First-principles data

Within PET-OMat-S (machine-learned potential), TaTi3Si4 [Pmmm, No. 47] is found to have a volume of 15.0 Å³/atom.
ordered Hf0.5Ti0.5O2 [C2/m, No. 12] (biaxial ε∥ = +3%, (001) plane) was studied in DFT-PBEsol, where its volume equals 13.7 Å³/atom.
Within vdW-DF-cx, PtTe [R-3m, No. 166] is found to have a volume of 23.0 Å³/atom. Measurements on PtTe (R-3m) find a volume of 22.65 Å³/atom (diffraction).
Within Stillinger-Weber (force field), ordered ZnSe0.5Te0.5 [R3m, No. 160] is found to have a volume of 25.6 Å³/atom.